Formula  Symmetry  Case  measured  Functional  Theoretical E_gap [eV]
ZrTiSn2S8  -  sheet, -1.5% biaxial strain in its plane  -  HSE  0.90
CaCdSSe  Pmm2, No. 25  -  -  HSE  2.68
K2HgO2  I4/mmm, No. 139  -  -  GGA-PBE  2.21
cassiterite (SnO2)  -  +1% biaxial strain in the (110) plane  unstrained SnO2 (rutile, P42/mnm): band gap = 3.8 eV (powder, UV-vis-NIR diffuse reflectance)  HSEsol  2.55